{"formula": "Ge2SSe", "case": "freestanding sheet, biaxial in-plane strain ε = +1%", "xc": "hybrid DFT (HSE06)", "conduction band minimum below the vacuum level [eV]": 3.11}
{"formula": "monoclinic NbAlO4", "case": "ε_[100] = +1%, uniaxial", "experiment": "NbAlO4 (C2/m): a = 12.156, b = 3.735, c = 6.489 Å (X-ray powder diffraction, on the paper's own axes)", "xc": "DFT-PBE", "lattice parameter along the a axis [Å]": 12.37, "b-axis length [Å]": 3.777, "c lattice constant [Å]": 6.528, "density [g/cm^3]": 4.213, "mean nearest-neighbour distance [Å]": 1.871, "min. Al–1NN distance [Å]": 1.866}
{"formula": "Ge2BiInTe5", "sg": "R3m", "xc": "rev-vdW-DF2", "density [g/cm^3]": 6.654, "mean nearest-neighbour distance [Å]": 2.952, "lattice parameter along the a axis [Å]": 4.258, "c lattice constant [Å]": 52.78, "mean distance between the indium site and the 6 closest atoms [Å]": 3.045}
{"formula": "Rb2KAsF6", "sg": "Fm-3m", "case": "+1.5% shear strain between [001] and [110]", "xc": "PET-OMat-S (machine-learned potential)", "E_strain [meV/atom]": 0.064, "shear stress component [GPa]": 0.078}
{"formula": "rhombohedral WSnLi2S6", "sg": "R3", "xc": "HSEsol", "calculated smallest valence-to-conduction band gap at the same k-point [eV]": 1.199}
{"formula": "Al5InN6", "sg": "P31m", "case": "+3% biaxial strain in the (0001) plane", "xc": "GW (G₀W₀@PBE)", "calculated band gap E_g [eV]": 3.67}
{"formula": "monoclinic NiPS3", "sg": "C2/m", "case": "(001)-plane biaxial strain: +0.75%", "experiment": "NiPS3 (C2/m): a = 5.808, b = 10.095, c = 6.63 Å (powder X-ray diffraction, on the paper's own axes)", "xc": "rVV10", "lattice parameter along the a axis [Å]": 5.917, "b-axis length [Å]": 10.25, "c lattice constant [Å]": 6.606, "density [g/cm^3]": 3.227, "mean nearest-neighbour distance [Å]": 2.151, "min. Ni–1NN distance [Å]": 2.475}
{"formula": "Li3Sb", "sg": "Fm-3m", "experiment": "Li3Sb (Fm-3m): smallest direct gap = 3.1 eV (film, optical)", "xc": "DFT-PBEsol", "calculated smallest valence-to-conduction band gap at the same k-point [eV]": 2.451}
{"formula": "TlGaF4", "sg": "I-4m2", "xc": "PET-MAD-S 1.6 (machine-learned potential)", "lowest zone-center optical phonon frequency (negative if imaginary) [cm⁻¹]": -56.53}
{"formula": "trigonal GaInPSb", "sg": "P3m1", "xc": "PBE+D2", "average DOS within approximately ±0.2 eV of the Fermi level [states/eV per atom]": 0.165, "mean carrier speed at the Fermi energy [10⁵ m/s]": 3.397}
{"formula": "tetragonal YSc2N3", "sg": "I4/mmm", "case": "(001)-plane biaxial strain: -0.8%", "xc": "DFT-PBEsol", "average DOS within approximately ±0.2 eV of the Fermi level [states/eV per atom]": 0.028, "E_strain [meV/atom]": 2.311, "⟨σ_∥⟩ (tension positive) [GPa]": -3.621}
{"formula": "InAuO", "sg": "Cmme", "xc": "DFT (r2SCAN)", "formation energy from the elements [eV atom⁻¹]": -0.35}